Crystal & Symmetry & System & Theory & Remark & Result & experimental value \\
\hline
rock-salt InAs & Fm-3m & - & GGA-PBEsol & without LO-TO splitting & top optical phonon 124 cm-1 & InAs (F-43m): highest zone-centre phonon 217 cm⁻¹ (at room temperature, by Raman scattering) \\
RuIrSi$_4$ & R$\bar{3}$m & - & GGA-PBE & - & lattice constant a 4.030 Å; lattice constant c 19.77 Å; density 7.265 g/cm³; mean distance to the nearest neighbour 2.459 Å; shortest distance from Si to its first shell of neighbours 2.451 Å; longest distance from Si to its first shell of neighbours 2.491 Å & - \\
Ga$_5$AlP$_4$As$_2$ & P3m1 & -0.8% [11$\bar{2}$0] uniaxial strain & GGA-PBE & - & hole mass (harmonic mean over directions) 0.174 m_e; energy relative to the unstrained cell 0.522 meV/atom; uniaxial stress, positive in tension -0.880 GPa & - \\
HfTiNbN$_3$ & Imm2 & shear strain of +1.5% between the [010] and [100] directions & PET-MAD-S 1.6 (machine-learned potential) & - & energy relative to the unstrained cell 0.584 meV/atom; shear stress 1.122 GPa & - \\